Calculated properties

| crystal | symmetry | system | method | result | experiment |
|---|---|---|---|---|---|
| monoclinic Li$_{2}$In$_{2}$SiSe$_{6}$ | Cc | - | DFT (r2SCAN) | average volume per atom 26 Å³/atom | volume = 25.07 Å³/atom (296 K, diffraction) |
| hexagonal Ca$_{10}$Si$_{3}$O$_{12}$(SO$_{4}$)$_{3}$F$_{2}$ | P$\bar{6}$ | - | an estimate of Ce³⁺'s light (r2SCAN+U ΔSCF and a learned potential's force constants) | estimated Stokes shift for trivalent cerium 0.98 eV; estimated FWHM of each of the two Ce³⁺ emission bands at room temperature 396 meV | - |
| trigonal SrGeTeO$_{6}$ | P312 | - | hybrid DFT (HSE06) | calculated smallest direct gap 5.43 eV; calculated density 5.25 g/cc; energy above the lowest-energy combination of other phases -64 meV atom⁻¹ | - |
| triclinic Ti$_{7}$RuS$_{24}$ | P1 | - | r2SCAN+rVV10 | calculated density 3.34 g/cc; cohesive energy E$_{c}$ 4.59 eV atom⁻¹ | - |
| monoclinic CaBi$_{2}$O$_{4}$ | C2/m | - | r2SCAN+rVV10 | average volume per atom 17 Å³/atom | - |
| monoclinic GdICl$_{2}$ | P2$_{1}$/m | - | an estimate of Ce³⁺'s light (PBEsol ΔSCF and a learned potential's force constants) | estimated Stokes shift for trivalent cerium 0.26 eV; estimated FWHM of each of the two Ce³⁺ emission bands at room temperature 196 meV | - |
| tetragonal cadmium telluromolybdate | P$\bar{4}$2$_{1}$m | - | r2SCAN+rVV10 | heat of formation -1.7 eV atom⁻¹ | - |
| rhombohedral Nd$_{4}$Ti$_{3}$SnO$_{14}$ | R$\bar{3}$m | - | DFT (r2SCAN) | calculated density 6.28 g/cc; energy above the lowest-energy combination of other phases 38 meV atom⁻¹ | - |
| rhombohedral WAl$_{15}$Sb$_{12}$As$_{4}$ | R3m | - | r2SCAN+rVV10 | total magnetic moment per atom 0.0 Bohr magnetons per atom | - |
| monoclinic Ca$_{2}$MnTaO$_{6}$ | P2$_{1}$/m | ion: Cu, by: interstitial, directions: 1 | a search for hops corrected in HSE06 (with a learned potential, which alone relaxed some or all structures) | lowest barrier to long-range interstitial Cu migration with the HSE06 hybrid functional 1.09 eV | - |
| monoclinic Tl$_{2}$CdCl$_{8}$ | C2/m | - | r2SCAN+rVV10 | bulk modulus 17 GPa | - |
| tetragonal In$_{2}$GeTe | I$\bar{4}$2d | - | r2SCAN+rVV10 | average volume per atom 32 Å³/atom | - |
| monoclinic Pd$_{8}$Ge$_{2}$P | C2/m | - | DFT (r2SCAN) | shear modulus of elasticity 35 GPa; modulus of elasticity 99 GPa | - |
| Ta2S | P4/nmm | - | r2SCAN+rVV10 | calculated density 12.90 g/cc; energy above the lowest-energy combination of other phases 50 meV atom⁻¹; cohesive energy E$_{c}$ 7.28 eV atom⁻¹; Fermi-level density of states 0.61 per eV per atom | - |
| triclinic CaCrP$_{2}$O$_{7}$ | P$\bar{1}$ | - | r2SCAN+U, with faces that a learned potential relaxed and DFT didn't | E$_{form}$ of a 5 nm particle from MLFF-relaxed slabs not re-relaxed in DFT -2.648 eV atom⁻¹ | - |
| monoclinic K$_{2}$Cd$_{2}$O$_{3}$ | P2$_{1}$/c | - | DD-RSH-CAM with spin-orbit coupling | calculated bandgap energy 3.1 eV | - |